We ran HSE12 on hcp Ni ([1-100]–[11-20] shear strain: +3%) and found that its magnetic moment is 0.98 Bohr magnetons per atom. In experiments on unstrained Ni (Fm-3m), the saturation moment per atom is 0.62 μB (ground state).
When Hf2TiSb in #123 is calculated with TPSS, the magnetic moment is 0.14 Bohr magnetons per atom.
We ran MS1 on FePtNi in #107 and found that its magnetic moment is 1.35 Bohr magnetons per atom.
We ran vdW-DF2 on CrAu3 in #221 and found that its magnetic moment is 1.15 Bohr magnetons per atom.
When Ni3Pd in #139 is calculated with DFT-PBEsol, the magnetic moment is 0.58 Bohr magnetons per atom. Experiment gives Ni0.75Pd0.25 (alloy, Fm-3m) a saturation moment per atom of 0.59 μB.
When CoPt in #129 is calculated with MS-PBEl, the magnetic moment is 1.10 Bohr magnetons per atom. Experiment gives CoPt (P4/mmm) a net moment of 1.2 μB/atom.
When CuSiS3 in #12 is calculated with r2SCAN+rVV10, the magnetic moment is 0.18 Bohr magnetons per atom.
When Zr2VWCo2Si4 in #21 is calculated with AM05, the magnetic moment is 0.31 Bohr magnetons per atom.
We ran rVV10 on CoPdNi4 in P2/m and found that its magnetic moment is 0.78 Bohr magnetons per atom.
We ran OFR2 on Hf2CrN in #194 (remark: not the ground state) and found that its magnetic moment is 0.55 Bohr magnetons per atom.
We ran r2SCAN+D3(BJ) on WVS2Se2 in #187 and found that its magnetic moment is 0.17 Bohr magnetons per atom.
We ran optB88-vdW on fct FePt and found that its magnetic moment is 1.61 Bohr magnetons per atom. In the lab, it shows a net moment of 1.7 μB/atom.
When W3TiC4 in P-6m2 is calculated with HISS, the magnetic moment is 0.06 Bohr magnetons per atom.
We ran HSEsol on Ti2CuPd5 in #139 and found that its magnetic moment is 0.16 Bohr magnetons per atom.
When EuC2 in #139 (+3% biaxial strain parallel to (001)) is calculated with DFT-PBEsol, the magnetic moment is 2.26 Bohr magnetons per atom. Experimentally, unstrained EuC2 (C2/c) has a saturation moment per atom of 2.233 μB (ceramic, 2.5 K, vibrating sample magnetometry up to 14 T).
When KMoCl6 in #148 is calculated with v2-sregTM, the magnetic moment is 0.12 Bohr magnetons per atom.
When Sr2Fe2OS2Cl2 in #139 is calculated with r2SCAN+SOC, the magnetic moment is 0.89 Bohr magnetons per atom.
We ran mBEEF on hexagonal CsVCl3 (remark: not the ground state) and found that its magnetic moment is 0.60 Bohr magnetons per atom.
When CsCl-type CoSi in Pm-3m (+2.25% shear strain between [001] and [110]) is calculated with OFR2, the magnetic moment is 0.35 Bohr magnetons per atom.
When hexagonal InFeO3 in P63/mmc (at 3 GPa) is calculated with DFT-HSE06 (remark: not the ground state), the magnetic moment is 1.00 Bohr magnetons per atom.
We ran DFT-PBEsol on Heusler FeCo2Ga (uniaxially strained by -1.5% along [111]) and found that its magnetic moment is 1.25 Bohr magnetons per atom. Experiment gives unstrained FeCo2Ga (Fm-3m) a saturation moment per atom of 1.26 μB.
When V3Ge2Sn in P3m1 is calculated with PBEsol+SOC (remark: doubtful), the magnetic moment is 0.31 Bohr magnetons per atom.
We ran DFT-HSE06 on GeCu2O4 in #70 and found that its magnetic moment is 0.00 Bohr magnetons per atom.
We ran DFT-HSE06 on GdCuO2 in #194 ((0001) plane strained biaxially by -3%, remaining dimensions unchanged) and found that its magnetic moment is 1.75 Bohr magnetons per atom.
When TaCrSiC3 in #156 (with the lattice vectors of TaMoSiC3) is calculated with DFT-HSE06, the magnetic moment is 0.45 Bohr magnetons per atom.
We ran PBEsol+SOC on CaNi4O8 in #166 (under uniaxial strain of -1.5% in the [0001] direction, other dimensions fixed) and found that its magnetic moment is 0.14 Bohr magnetons per atom.
When VRuPtAu in #47 is calculated with DFT-r2SCAN (remark: doubtful), the magnetic moment is 0.07 Bohr magnetons per atom.
When Fe2Co4NiPtB4 in #38 is calculated with DFT (LDA), the magnetic moment is 0.69 Bohr magnetons per atom.
When CaCoF6 in R-3m is calculated with mBEEF, the magnetic moment is 0.62 Bohr magnetons per atom.
When FePSe in Pmn21 is calculated with HISS (remark: doubtful: it relaxed to a cell whose proportions differ from the given one's by over 8%), the magnetic moment is 0.33 Bohr magnetons per atom.
We ran revTPSS on MnCo3Se4 in P-43m (remark: doubtful: the run may have ended in a false, metastable or unconverged electronic or spin state) and found that its magnetic moment is 1.17 Bohr magnetons per atom.
We ran vdW-DF-cx on corundum V2O3 (-2% biaxial strain parallel to (10-10)) and found that its magnetic moment is 0.41 Bohr magnetons per atom.